First-principles data

ωB97X run on CrN2 (chromium dinitride) in P-6m2 finished: average volume per atom = 7.6 Å3/atom
HSE run on InPt2 in P6_3/mmc, +1% isotropic strain within the (0001) plane finished: average volume per atom = 17.1 Å3/atom
GGA-PBEsol run on BiSbO4 (bismuth antimonate) in Cmc2_1 finished: average volume per atom = 13.3 Å3/atom; vs expt.: BiSbO4 (C2/c): volume 12.86 Å³/atom (293 K, diffraction)
GGA-PBEsol run on PbSnBa2O6 in P4/mmm finished: average volume per atom = 14.8 Å3/atom
mBEEF run on PbCdF4 in P4/mmm, at 5 GPa finished: average volume per atom = 14.7 Å3/atom
r²SCAN run on Ba2IrAl in R3m finished: average volume per atom = 37.3 Å3/atom
r²SCAN run on CaBaPCl in R3m finished: average volume per atom = 30.4 Å3/atom
HSE run on ordered PbS0.2Se0.8 in Immm finished: average volume per atom = 28.8 Å3/atom